tetragonal Zn3Rh4Sb (space group I4/mmm, no. 139) by DFT-r2SCAN -> mean atomic volume 14 A^3/atom
hexagonal SiO2 (space group P6222, no. 180) by non-SCC DFTB (tight binding) -> mean atomic volume 13 A^3/atom; vs observed: volume 13.23 Å³/atom (diffraction)
trigonal Sc2Sn2Te5 (space group P-3m1, no. 164) by rev-vdW-DF2 -> mean atomic volume 31 A^3/atom
Ca2IrAlO6 (space group C2/m) by DFT-r2SCAN -> mean atomic volume 11 A^3/atom
trigonal Co3Pt2Si4 (space group P3m1, no. 156) by mBEEF -> mean atomic volume 13 A^3/atom
orthorhombic TaW (space group Cmm2, no. 35) by PET-OMat-S (machine-learned potential) -> mean atomic volume 17 A^3/atom
hexagonal Nb3GeO6 (space group P6322, no. 182), biaxially strained by +1.6% in the (0001) plane by DFT-PBEsol -> mean atomic volume 13 A^3/atom
monoclinic BiCs2SbO4 (space group C2, no. 5) by MACE-MPA-0+D3(BJ) (machine-learned potential) (remark: doubtful: it relaxed to a cell whose proportions differ from the given one's by over 8%) -> mean atomic volume 24 A^3/atom
trigonal Cu5NiIr4 (space group P3m1, no. 156) by DFT-r2SCAN -> mean atomic volume 13 A^3/atom
tetragonal Pt7W (space group I4/mmm, no. 139) by vdW-DF3-opt1 -> mean atomic volume 15 A^3/atom
orthorhombic RuMoNb6 (space group Pmmm, no. 47) by PET-OMat-S (machine-learned potential) -> mean atomic volume 17 A^3/atom
trigonal In3Pd2 (space group P-3m1, no. 164), biaxially strained by +1.2% in the (0001) plane by CHGNet 0.3.0 (machine-learned potential) -> mean atomic volume 21 A^3/atom